Computed values

tetragonal YSi₂NbO₈ (space group I4̄, #82), +1.5% biaxial strain parallel to (100)
functional: DFT (PBEsol)
remark: doubtful: the k-points may have missed a band edge, or a crossing of bands
effective mass of electrons: 5.09 m_e

cubic Pt (space group Fm3̄m, #225)
functional: SCAN
electronic DOS in a window of about ±0.2 eV centered on the Fermi energy: 1.599 states/eV per atom
average electron speed at the Fermi level: 4.650 10⁵ m/s

orthorhombic Ti₃SiO₄ (space group Imm2, #44)
functional: SevenNet-l3i5 (machine-learned potential)
lowest ω_opt(Γ) (< 0 if imaginary): -258.3 cm⁻¹

CdPbO₂, two-dimensional (2D) nanosheet, isotropic in-plane strain of +1%
functional: DFT (PBEsol)
mean distance to the closest neighbouring atom: 2.229 angstrom
thickness between the outermost atoms: 1.629 angstrom
shortest Pb–neighbor distance in the first coordination shell: 2.363 angstrom
first-shell Pb bond distance (max.): 2.363 angstrom

tetragonal LaTiAl₂O₆ (space group I4̄2m, #121), under 1.5 GPa
functional: DFT (PBE)
magnetic moment: 0.10 μ_B/atom

trigonal HfTiSi₂C₄ (space group P3m1, #156), (0001)-plane biaxial strain: +3%, cell clamped out of plane
functional: GW (G₀W₀@PBE)
calculated electronic band gap: 1.61 eV

trigonal SnSi₅C₆ (space group P3m1, #156), under 4.5 GPa
functional: GFN1-xTB (tight binding)
volume: 11.3 Å³ per atom

Si5GeN8 (space group Cc), +2% biaxial strain in the (001) plane, other dimensions held
functional: DFT (r2SCAN)
effective mass of electrons: 0.46 m_e

CdCl2 (space group P-3m1)
functional: r²SCAN+D3(BJ)
calculated electronic band gap: 4.25 eV
measured: CdCl2 (phase not stated): band gap = 6.7 eV (35 K, approximate, onset of interband transition above exciton peak, reflectance)

orthorhombic CuBiS₂ (space group Amm2, #38)
functional: vdW-DF-C09
formation enthalpy: -0.25 eV atom⁻¹
measured: CuBiS2 (Pnma): formation enthalpy = -138.2 kJ/mol (298 K, EMF)

orthorhombic Ga₃PAs₂ (space group Imm2, #44)
functional: PET-OMat-S (machine-learned potential)
volume: 22.8 Å³ per atom

HfSi5N8 (space group Pm)
functional: PET-OMAD-S (machine-learned potential)
volume: 11.4 Å³ per atom

wurtzite CuCl (space group P63mc)
functional: PBE+D3(BJ)
volume: 19.0 Å³ per atom
measured: volume = 21.25 Å³/atom (diffraction)

B1 ZrN
functional: rVV10
bulk modulus K: 242 GPa
measured: bulk modulus = 248 GPa

cubic Li₂NiIn (space group P4̄3m, #215)
functional: DFT (PBE)
volume: 15.3 Å³ per atom

orthorhombic KLuHf₂O₆ (space group Pmm2, #25)
functional: RPBE
remark: doubtful: it includes the strain energy of another functional's geometry
formation enthalpy: -2.90 eV atom⁻¹